DFT results

| compound | symmetry | case | theory | remark | result | experimental value |
|---|---|---|---|---|---|---|
| Sc₂ZrN (scandium zirconium nitride) | Immm, no. 71 | - | DFT (r2SCAN) | - | length of lattice vector a 3.283 Å; b-axis lattice constant 4.475 Å; length of lattice vector c 9.997 Å; crystallographic density Dx 4.412 g cm⁻³; nearest-neighbor distance averaged over all atoms 2.237 Å | - |
| powellite (CaMoO₄) | - | - | DFT (r2SCAN) | - | low-frequency dielectric constant 10.9 | static permittivity = 10.79 (scheelite, tetragonal, ceramic, microwave dielectric measurement) |
| ZrNi₂Cu₃ intermetallic | P6/mmm, no. 191 | - | r²SCAN+rVV10 | - | average volume per atom 12.9 Å³/atom | - |
| In₅GaSe₃S₃ | P3m1, no. 156 | (0001) plane strained biaxially by +0.75% | HSE06+D3(BJ) | - | theoretical minimum direct band gap 1.211 eV; E(ε) − E(0) 0.919 meV atom⁻¹; average in-plane stress (tensile positive) 0.747 GPa | - |
| C49 HfGe₂ | - | - | r²SCAN+SOC | - | average volume per atom 17.8 Å³/atom | volume = 18.03 Å³/atom (diffraction) |
| wurtzite MgSe | P63mc | - | DFT (PBEsol) | - | mean phonon thermal conductivity κph at a temperature of 300 K 16.16 W/m-K; phonon thermal conductivity perpendicular to the c-axis at 300 K 15.28 W/m-K; lattice thermal conductivity in the c direction at 300 K 17.93 W/m-K; isotropic average of the lattice thermal conductivity tensor at 300 K in the absence of isotopic disorder 17.24 W/m-K | - |
| Y₂CoZnC (yttrium cobalt zinc carbide) | P4/mmm, no. 123 | - | hybrid DFT (HSE06) | without LO-TO splitting | highest Γ-point phonon frequency 754 1/cm | - |
| Ca3AgAl3Sn2 | P-62m | - | DFT (PBEsol) | - | elastic stiffness c33 118.4 GPa; elastic stiffness c44 50.95 GPa; Poisson's ratio νH in the Hill approximation 0.205; longitudinal sound speed in the polycrystalline material 5.013 km s⁻¹; transverse elastic wave velocity in the polycrystal 3.053 km s⁻¹; θD from elastic constants 354.1 K | - |
| Rb₂Sr₂AsSb | P4mm, no. 99 | - | DFT (r2SCAN) | - | average volume per atom 42.9 Å³/atom | - |
| LiAgTa2O6 | R3 | - | MACE-MPA-0 (machine-learned potential) | - | average volume per atom 11.9 Å³/atom | - |
| La₃SbAs₂ | Immm, no. 71 | - | DFT (r2SCAN) | without LO-TO splitting | highest Γ-point phonon frequency 157 1/cm | - |
| cubic double perovskite Ba₂ScTaO₆ | - | - | WC | - | enthalpy of formation -3.43 eV atom⁻¹ | - |
| Tl₂Au₂Se₃S | Amm2, no. 38 | - | MACE-MPA-0 (machine-learned potential) | without LO-TO splitting | highest Γ-point phonon frequency 291 1/cm | - |
| MoNiAl₂ intermetallic | P4/mmm, no. 123 | - | SevenNet-l3i5 (machine-learned potential) | doubtful: it relaxed to a cell whose proportions differ from the given one's by over 8% | elastic stiffness c44 81.77 GPa; Poisson's ratio νH in the Hill approximation 0.361; longitudinal sound speed in the polycrystalline material 5.972 km s⁻¹; transverse elastic wave velocity in the polycrystal 2.784 km s⁻¹; θD from elastic constants 388.9 K | - |
| Ti₃As₄ (titanium arsenide) | I-43d, no. 220 | - | DFT (r2SCAN) | - | lowest optical phonon frequency at Γ (imaginary shown as negative) 59.62 1/cm | - |
| Y₂NiAg intermetallic | Amm2, no. 38 | under +4.5% shear between [001] and [100] | hybrid DFT (HSE06) | - | theoretical VBM–CBM gap 0.00 eV | - |
| AlPbO₃ (aluminum lead oxide) | P-31m, no. 162 | uniaxial [11-20] strain of -1% | PET-OMat-S (machine-learned potential) | - | E(ε) − E(0) 0.779 meV atom⁻¹; uniaxial tensile stress (negative in compression) -1.582 GPa | - |
| SnPbCdO₂Cl₂ | Cm, no. 8 | - | rVV10 | doubtful | hole effective mass (harmonic mean over directions) 2.017 m_0 | - |
| Sr2AuO2Br | R-3m | - | PET-OMAD-S (machine-learned potential) | - | G_Hill 16.97 GPa; VRH Young's modulus 45.78 GPa; elastic stiffness c11 81.03 GPa; elastic stiffness c12 43.97 GPa; elastic stiffness c13 30.68 GPa; elastic stiffness c33 82.06 GPa | - |
| CaNi₂Si (calcium nickel silicide) | Pmmn, no. 59 | constrained to the BaNi₂Si lattice | hybrid DFT (HSE06) | - | theoretical VBM–CBM gap 0.00 eV | - |
| Fe₂Ga₂Si (iron gallium silicide) | C2/m, no. 12 | - | hybrid DFT (HSE06) | - | density of states within about 0.4 eV of the Fermi energy 0.513 states/eV per atom | - |
| Ba₂CaSnSe₃S | Pm, no. 6 | - | PET-MAD-S 1.6 (machine-learned potential) | - | G_Hill 25.77 GPa; VRH Young's modulus 64.16 GPa; maximum zone-centre vibrational frequency of the computational cell 201.8 1/cm; ΔH_mix relative to Ba₂CaSnSe₄ (P2/m) and Ba₂CaSnS₄ (P2/m) 4.135 meV atom⁻¹; Poisson's ratio νH in the Hill approximation 0.245; longitudinal sound speed in the polycrystalline material 4.007 km s⁻¹ | - |
| CoPd₃ intermetallic | I4/mmm, no. 139 | - | hybrid DFT (HSE06) | - | enthalpy of formation -0.29 eV atom⁻¹ | - |
| Lu₃ZrO (lutetium zirconium oxide) | Pm-3m, no. 221 | - | OFR2 | - | enthalpy of formation -1.11 eV atom⁻¹ | - |
| La₄Pt₂Cu₅Ag intermetallic | Fmm2, no. 42 | - | rev-vdW-DF2 | - | density of states within about 0.4 eV of the Fermi energy 0.644 states/eV per atom | - |
| InGa₃As₂N₂ | Pm, no. 6 | - | rev-vdW-DF2 | doubtful: it includes the strain energy of another functional's geometry | ΔH_mix relative to InGa₃As₄ (Pm) and InGa₃N₄ (Pm) 211.1 meV atom⁻¹ | - |
| LiScTe₂ (lithium scandium telluride) | P3m1, no. 156 | - | DFT (PBEsol) | - | CBM effective mass 0.66 m_0 | - |
| KNS₃ | R3m, no. 160 | - | r²SCAN+SOC | - | average volume per atom 24.2 Å³/atom | - |
| Mg₆SSe₂Te₃ | Pm, no. 6 | - | DFT (PBEsol) | - | average volume per atom 28.8 Å³/atom | - |
| cubic ZrC | - | - | rSCAN | - | enthalpy of formation -1.07 eV atom⁻¹ | formation enthalpy = -47.7 kcal/mol (cubic) |
| InGaPSb | Cc, no. 9 | - | DFT (LDA) | - | enthalpy of formation -0.20 eV atom⁻¹ | - |
| Rh₂CuAl intermetallic | P4/mmm, no. 123 | - | hybrid DFT (HSE06) | without LO-TO splitting | highest Γ-point phonon frequency 303 1/cm | - |